DFT results

With SevenNet-l3i5 (machine-learned potential), we obtain for trigonal ordered Hg0.5Zn0.5S [P3m1] a shear modulus (Hill average) of 18.78 GPa, a Young's modulus (Hill average) of 50.74 GPa, an elastic constant C11 of 77.39 GPa, an elastic constant C12 of 45.64 GPa, an elastic constant C13 of 39.26 GPa and an elastic constant C33 of 109.8 GPa. Calculations on monoclinic Zn5Cd5S2Se8 [Cm] with Stillinger-Weber (force field) yield a shear modulus (Hill average) of 32.11 GPa and a Young's modulus (Hill average) of 82.42 GPa. With SevenNet-l3i5 (machine-learned potential), we obtain for rhombohedral In2ZnGeO6 [R-3] a shear modulus (Hill average) of 58.38 GPa, a Young's modulus (Hill average) of 152.3 GPa, an elastic constant C11 of 259.3 GPa, an elastic constant C12 of 129.6 GPa, an elastic constant C13 of 59.42 GPa and an elastic constant C33 of 189.5 GPa. Calculations on trigonal Al2V8C3N3 [P3m1] with PET-OMat-S (machine-learned potential) yield a shear modulus (Hill average) of 145.4 GPa, a Young's modulus (Hill average) of 354.9 GPa, an elastic constant C11 of 398.3 GPa, an elastic constant C12 of 110.0 GPa, an elastic constant C13 of 126.2 GPa and an elastic constant C33 of 381.0 GPa. Calculations on tetragonal ordered Ge2.5Si0.5N4 [I-4] with MACE-MPA-0 (machine-learned potential) yield a shear modulus (Hill average) of 95.35 GPa, a Young's modulus (Hill average) of 244.6 GPa, an elastic constant C11 of 268.5 GPa, an elastic constant C12 of 149.8 GPa, an elastic constant C13 of 145.7 GPa and an elastic constant C33 of 267.2 GPa. Calculations on tetragonal PbRbI2Br [P4/mmm] with PET-OMat-S (machine-learned potential) yield a shear modulus (Hill average) of 6.65 GPa, a Young's modulus (Hill average) of 17.58 GPa, a highest zone-centre vibration of the computed cell of 77.28 cm⁻¹ and an energy relative to the Pmmm structure of -10.08 meV/atom. Calculations on trigonal magnesium germanium nitride (MgGeN2) [P3m1] with PET-OMat-S (machine-learned potential) yield a shear modulus (Hill average) of 70.68 GPa, a Young's modulus (Hill average) of 178.5 GPa, an elastic constant C11 of 227.8 GPa, an elastic constant C12 of 90.03 GPa, an elastic constant C13 of 52.28 GPa and an elastic constant C33 of 284.0 GPa. Calculations on Nb3AsP2 [C2] with GGA-PBEsol yield a shear modulus (Hill average) of 110.3 GPa, a Young's modulus (Hill average) of 278.1 GPa, a Poisson's ratio (Hill average) of 0.260, a longitudinal speed of sound in a polycrystal of 6.900 km/s, a transverse speed of sound in a polycrystal of 3.927 km/s and an elastic Debye temperature of 514.9 K. With PET-OMat-S (machine-learned potential), we obtain for Zr2RhGa [Pmmm] (remark: doubtful: it relaxed to a cell whose proportions differ from the given one's by over 8%) a shear modulus (Hill average) of 20.23 GPa, a Young's modulus (Hill average) of 57.57 GPa, a Poisson's ratio (Hill average) of 0.423, a longitudinal speed of sound in a polycrystal of 4.348 km/s, a transverse speed of sound in a polycrystal of 1.588 km/s and an elastic Debye temperature of 203.5 K. With MACE-MPA-0 (machine-learned potential), we obtain for ScGaO3 [C2/m] a shear modulus (Hill average) of 68.00 GPa, a Young's modulus (Hill average) of 177.0 GPa, a Poisson's ratio (Hill average) of 0.301, a longitudinal speed of sound in a polycrystal of 7.329 km/s, a transverse speed of sound in a polycrystal of 3.908 km/s and an elastic Debye temperature of 565.6 K. With PET-OMat-S (machine-learned potential), we obtain for orthorhombic NiHfSi2 [Pmn21] a shear modulus (Hill average) of 55.03 GPa and a Young's modulus (Hill average) of 146.6 GPa. With MACE-MPA-0 (machine-learned potential), we obtain for rhombohedral GeSi13 [R3m] a shear modulus (Hill average) of 48.27 GPa, a Young's modulus (Hill average) of 121.8 GPa, an elastic constant C11 of 161.0 GPa, an elastic constant C12 of 53.37 GPa, an elastic constant C13 of 41.06 GPa and an elastic constant C33 of 172.2 GPa. Calculations on spinel zirconium(IV) nitride with GGA-PBEsol yield a shear modulus (Hill average) of 84.22 GPa, a Young's modulus (Hill average) of 223.7 GPa, an elastic constant C11 of 298.4 GPa, an elastic constant C12 of 175.9 GPa and an elastic constant C44 of 104.3 GPa. Measurements on Zr3N4 (Pnma) find a Young's modulus of 171.5 GPa (film, mean of five paired hardness and modulus readings). Calculations on hexagonal TiLi8O6 [P63cm] with DFT-LDA yield a shear modulus (Hill average) of 53.66 GPa, a Young's modulus (Hill average) of 133.1 GPa, an elastic constant C11 of 150.7 GPa, an elastic constant C12 of 57.84 GPa and an elastic constant C13 of 51.42 GPa. Calculations on orthorhombic WTiGe2 [Pmm2] with PET-OMat-S (machine-learned potential) yield a shear modulus (Hill average) of 59.66 GPa, a Young's modulus (Hill average) of 158.6 GPa, a Poisson's ratio (Hill average) of 0.329, a longitudinal speed of sound in a polycrystal of 4.881 km/s, a transverse speed of sound in a polycrystal of 2.462 km/s and an elastic Debye temperature of 326.8 K. Calculations on geikielite (MgTiO3) [R-3] with GGA-PBEsol yield a shear modulus (Hill average) of 88.87 GPa, a Young's modulus (Hill average) of 227.5 GPa, an elastic constant C11 of 329.0 GPa, an elastic constant C12 of 143.1 GPa and an elastic constant C13 of 90.54 GPa. Calculations on trigonal GaCu2InO4 [P-3m1] with MACE-MPA-0 (machine-learned potential) yield a shear modulus (Hill average) of 43.81 GPa, a Young's modulus (Hill average) of 118.1 GPa, an elastic constant C11 of 176.9 GPa, an elastic constant C12 of 83.60 GPa, an elastic constant C13 of 87.23 GPa and an elastic constant C33 of 336.9 GPa. Calculations on orthorhombic NbTaCs2O6 [Pmm2] with MACE-MPA-0 (machine-learned potential) yield a shear modulus (Hill average) of 25.62 GPa, a Young's modulus (Hill average) of 67.44 GPa, a Poisson's ratio (Hill average) of 0.316, a longitudinal speed of sound in a polycrystal of 4.154 km/s, a transverse speed of sound in a polycrystal of 2.154 km/s and an elastic Debye temperature of 268.4 K. Calculations on orthorhombic Ga2MnZr [Cmmm] with PET-OMat-S (machine-learned potential) yield a shear modulus (Hill average) of 43.36 GPa, a Young's modulus (Hill average) of 113.8 GPa, a Poisson's ratio (Hill average) of 0.312, a longitudinal speed of sound in a polycrystal of 4.751 km/s, a transverse speed of sound in a polycrystal of 2.482 km/s and an elastic Debye temperature of 322.5 K. Calculations on tetragonal Pd3Ni5 [I4/mmm] with MEAM (force field) yield a shear modulus (Hill average) of 71.45 GPa, a Young's modulus (Hill average) of 190.2 GPa, an elastic constant C11 of 303.1 GPa, an elastic constant C12 of 105.1 GPa, an elastic constant C13 of 156.8 GPa and an elastic constant C33 of 240.9 GPa. Calculations on chalcopyrite CdSnP2 [I-42d] with GGA-PBEsol yield a shear modulus (Hill average) of 30.19 GPa, a Young's modulus (Hill average) of 78.46 GPa, an elastic constant C11 of 91.34 GPa, an elastic constant C12 of 51.94 GPa and an elastic constant C13 of 52.47 GPa. Calculations on hexagonal Ni2TiSb [P63/mmc] with SevenNet-0 (machine-learned potential) yield a shear modulus (Hill average) of 16.78 GPa, a Young's modulus (Hill average) of 48.47 GPa, an elastic constant C11 of 174.6 GPa, an elastic constant C12 of 156.8 GPa, an elastic constant C13 of 111.9 GPa and an elastic constant C33 of 191.1 GPa. With SevenNet-0 (machine-learned potential), we obtain for tetragonal Ti4CN2 [I4/mmm] a shear modulus (Hill average) of 161.6 GPa, a Young's modulus (Hill average) of 402.1 GPa, an elastic constant C11 of 573.7 GPa, an elastic constant C12 of 118.8 GPa, an elastic constant C13 of 117.1 GPa and an elastic constant C33 of 510.9 GPa. Calculations on CuH2 [P42/mnm] with PET-MAD-S 1.6 (machine-learned potential) yield a shear modulus (Hill average) of 31.27 GPa, a Young's modulus (Hill average) of 84.67 GPa, an elastic constant C11 of 116.5 GPa, an elastic constant C12 of 53.36 GPa, an elastic constant C13 of 89.25 GPa and an elastic constant C33 of 277.5 GPa. With EAM (force field), we obtain for monoclinic Cu5Ni3Pt2 [C2/m] a shear modulus (Hill average) of 65.48 GPa, a Young's modulus (Hill average) of 175.0 GPa, a Poisson's ratio (Hill average) of 0.336, a longitudinal speed of sound in a polycrystal of 4.571 km/s, a transverse speed of sound in a polycrystal of 2.271 km/s and an elastic Debye temperature of 335.6 K. Calculations on trigonal GeSSe [P3m1] with PBE+D3 yield a shear modulus (Hill average) of 21.56 GPa, a Young's modulus (Hill average) of 53.88 GPa, an elastic constant C11 of 131.0 GPa, an elastic constant C12 of 36.24 GPa, an elastic constant C13 of 12.84 GPa and an elastic constant C33 of 28.48 GPa. With PET-OMat-S (machine-learned potential), we obtain for tetragonal Ni2PCl [P-4m2] a shear modulus (Hill average) of 22.83 GPa, a Young's modulus (Hill average) of 62.40 GPa, an elastic constant C11 of 110.6 GPa, an elastic constant C12 of 31.95 GPa, an elastic constant C13 of 68.66 GPa and an elastic constant C33 of 205.1 GPa. With MACE-MPA-0 (machine-learned potential), we obtain for K4Br3Cl [Im-3m] a shear modulus (Hill average) of 6.23 GPa, a Young's modulus (Hill average) of 16.13 GPa, an elastic constant C11 of 38.27 GPa, an elastic constant C12 of 0.55 GPa, an elastic constant C44 of 2.29 GPa and a Poisson's ratio (Hill average) of 0.295. With PET-OMat-S (machine-learned potential), we obtain for rhombohedral Ti2TaN3 [R32] a shear modulus (Hill average) of 192.2 GPa, a Young's modulus (Hill average) of 468.6 GPa, an elastic constant C11 of 524.6 GPa, an elastic constant C12 of 126.6 GPa, an elastic constant C13 of 130.7 GPa and an elastic constant C33 of 701.5 GPa. Calculations on monoclinic NiCdMg4O6 [P2/m] with PET-OMat-S (machine-learned potential) yield a shear modulus (Hill average) of 92.95 GPa and a Young's modulus (Hill average) of 230.0 GPa. With PET-OMAD-S (machine-learned potential), we obtain for Sr6N2BiAs [Fm-3m] (on the lattice of Sr6N2BiSb) a shear modulus (Hill average) of 42.43 GPa, a Young's modulus (Hill average) of 98.55 GPa, an elastic constant C11 of 110.7 GPa, an elastic constant C12 of 17.37 GPa, an elastic constant C44 of 39.81 GPa and a Poisson's ratio (Hill average) of 0.161. Calculations on tetragonal LiO4I [I41/a] with SevenNet-0 (machine-learned potential) yield a shear modulus (Hill average) of 10.49 GPa, a Young's modulus (Hill average) of 26.71 GPa, an elastic constant C11 of 44.78 GPa, an elastic constant C12 of 27.40 GPa, an elastic constant C13 of 12.40 GPa and an elastic constant C33 of 16.45 GPa.